Computed values

Task: estimate the HISS result for intermetallic WMo6(001) in I4/mmm (film thickness 11.0 Å).
Answer: near-Fermi-level density of states (DOS, window half-width ≈ 0.2 eV) 0.670 states/eV per atom

Task: estimate the DFT-r2SCAN result for silicon incorporated on the aluminum sublattice (site 2 of 3) in InAl3N2P2 in P3m1 (on 1 of 12 sublattice sites).
Answer: substitution energy E_sub 2.55 eV

Q: What does r2SCAN+rVV10 give for WMo3Se5Te3 in Pm?
A: The unit cell dimension a is 5.867 Å, the lattice parameter b is 3.391 Å and the lattice constant c is 13.55 Å.

Task: estimate the DFT-r2SCAN result for a neutral yttrium vacancy defect (next to 3 P and 3 Te) in Y8ZnP3Te4 in R-3m (supercell of 32 atoms).
Answer: mean radial shift ⟨Δr⟩ of the defect's first neighbours (negative if inward) 0.034 Å and maximum atomic displacement in the host lattice 0.123 Å

Task: estimate the DFT-PBEsol result for In5Sb2PS3 in Pmm2.
Answer: median ħω of optical transitions 3.530 eV and mixing energy relative to In5Sb3S3 and In5P3S3 in the Pmm2 structure 16.47 meV/atom

Q: What does r2SCAN+rVV10 give for a neutral native arsenic interstitial in ZnMnAsO in P4mm (32-atom cell, chemical potentials of the pure elements) (remark: doubtful)?
A: The formation enthalpy is 0.85 eV.

Q: What does DFT-HSE06 give for intermetallic Ba2Zn6In in P-3m1?
A: The mean atomic volume is 23.9 Å3/atom.

Task: estimate the DFT (LDA) result for molybdenum incorporated on the calcium sublattice in sodalite-type Ca4Al6O13 (on 1 of 8 sublattice sites).
Answer: net μ_spin per cell 2 μ_B and maximum spin magnetic moment on a single atom 1.673 μ_B

Q: What does DFT-PBEsol give for a neutral oxygen vacancy defect (4-fold site) in BaTa2O6 (barium tantalum oxide) in P4/mmm (supercell of 36 atoms) (remark: doubtful: the moment doesn't fit the electron count, so bands are partly filled on this k-mesh)?
A: The calculated width of the largest electronic gap close to EF is 1.848 eV and the calculated HOMO-LUMO gap is 0.000 eV.
Measurements on undoped BaTa2O6 (orthorhombic) find a band gap of 4.1 eV.

Task: estimate the DFT-HSE06 result for a neutral tellurium vacancy defect in BeZn2Se2Te in P3m1 (24-atom cell, chemical potentials of the pure elements) (remark: doubtful: it includes the strain energy of another functional's geometry).
Answer: formation enthalpy 4.00 eV

Q: What does HISS give for the (110) surface of SrSbS2I in P21/m (4.2 Å film)?
A: The calculated minimum direct energy gap is 3.390 eV.

Task: estimate the HSEsol result for PbTe2 (lead telluride) in Pa-3.
Answer: calculated minimum direct energy gap 1.077 eV

Q: What does TM give for a (101)-cut slab of intermetallic Mg3AuAg2 (t_film ≈ 9 Å, surface ∥ parent {310}_cubic, outermost Ag → Cu)?
A: The near-Fermi-level density of states (DOS, window half-width ≈ 0.2 eV) is 0.371 states/eV per atom.

Task: estimate the EAM (force field) result for the (11-20) surface of Co2NiCu3 in P3m1 (6.2 Å film).
Answer: surface energy 1.93 J m-2

Task: estimate the DFT-r2SCAN result for intermetallic Ti2PtAl3 in Cmmm.
Answer: mean atomic volume 15.3 Å3/atom

Task: estimate the PET-MAD-S 1.6 (machine-learned potential) result for fluorine incorporated on the carbon sublattice in B1 HfC (on 1 of 16 sublattice sites).
Answer: substitution energy E_sub -3.54 eV

Q: What does DFT-PBEsol give for Mo3Pd2N in P4132?
A: The mean atomic volume is 13.0 Å3/atom.
Experiment gives it a volume of 13.20 Å³/atom (diffraction).

Q: What does PBEsol+U give for Ca3RuFe2O9 (calcium ruthenium iron oxide) in P-3m1?
A: The total magnetic moment per atom is 0.76 μB per atom.

Task: estimate the DFT-PBEsol result for Be substituting for Ge in Mn3Ge in P63/mmc (8.33% Be).
Answer: near-Fermi-level density of states (DOS, window half-width ≈ 0.4 eV) 1.221 states/eV per atom, degree of spin polarisation around EF 40.30 %, net μ_spin per cell 48.13 μ_B and maximum spin magnetic moment on a single atom 1.507 μ_B

Task: estimate the DFT-r2SCAN result for a neutral gallium vacancy defect in SrGa2B2O7 in Cmcm (supercell of 48 atoms).
Answer: net μ_spin per cell 3 μ_B and maximum spin magnetic moment on a single atom 0.728 μ_B

Q: What does r2SCAN+D3(BJ) give for a 2D form of ZrMoS2Te2 in Cm (2 monolayers)?
A: The energy of cleavage is 0.46 J m-2.

Q: What does DFT-PBEsol give for MgPd5Bi in P4/mmm?
A: The near-Fermi-level density of states (DOS, window half-width ≈ 0.4 eV) is 0.477 states/eV per atom.

Task: estimate the HSE12s result for scandium incorporated on the hafnium sublattice (3-fold site) in Hf5Co2Sb (hafnium cobalt antimonide) in Fmmm (on 1 of 20 sublattice sites).
Answer: near-Fermi-level density of states (DOS, window half-width ≈ 0.4 eV) 0.732 states/eV per atom

Task: estimate the DFT-r2SCAN result for chlorine incorporated on the selenium sublattice (site 1 of 2) in Sc2Se3 (scandium selenide) in C2/m (on 1 of 18 sublattice sites).
Answer: unit cell dimension a 6.663 Å, lattice parameter b 11.52 Å, lattice constant c 6.659 Å, mean distance between the dopant and its 4 nearest neighbours 2.765 Å and volumetric strain based on volume per atom -0.838 %

Q: What does DFT-PBEsol give for bromine incorporated on the sulfur sublattice in MgAg2TiS4 (magnesium silver titanium sulfide) in I-4 (on 1 of 16 sublattice sites)?
A: The substitution energy E_sub is 0.51 eV.

Task: estimate the DFT-PBEsol result for a (010) slab of Y4SnTe4 (yttrium tin telluride) in C2/m (film thickness 8.6 Å).
Answer: ionisation energy 4.18 eV

Q: What does MACE-MPA-0 (machine-learned potential) give for FeCoGa in I4mm?
A: The lowest zone-centre optic mode frequency (negative when imaginary) is 167.8 cm-1.

Q: What does DFT-r2SCAN give for antimony incorporated on the tellurium sublattice (site 3 of 4) in TaMo3S4Te4 in Pm (on 1 of 8 sublattice sites) (remark: doubtful: it includes the strain energy of another functional's geometry)?
A: The substitution energy E_sub is 1.08 eV.

Task: estimate the optPBE-vdW result for a (100) slab of Pd7AlGe2 (palladium aluminum germanide) in I4/mmm (film thickness 8.0 Å) (remark: doubtful: it includes the strain energy of another functional's geometry).
Answer: surface energy 1.31 J m-2

Task: estimate the DFT-PBEsol result for Zr5Sc3Si (zirconium scandium silicide) in Fmm2.
Answer: formation energy from the elements -0.16 eV atom⁻¹

Q: What does PBEsol+D3 give for CsRbLi2Cd2Te4 in C222?
A: The electron effective mass m* is 0.15 m0.

Q: What does PET-OMat-S (machine-learned potential) give for intermetallic Pt8Ni(001) in I4/mmm (film thickness 3.9 Å)?
A: The surface energy is 1.88 J m-2.